DFT results

Crystal & Space group & System & Theory & Computed widest gap near the Fermi level [eV] & Computed gap between filled and empty levels [eV] & lab value \\
\hline
omeiite (OsAs2) & Pnnm & - & LDA & 0.454 & 0.454 & optical gap 0.9 eV (at 300 K, by optical reflection, on a polycrystal) \\
HfLi2MoO6 & R3 & W_Mo, 1 in 4 & optB88-vdW & 2.479 & 2.479 & - \\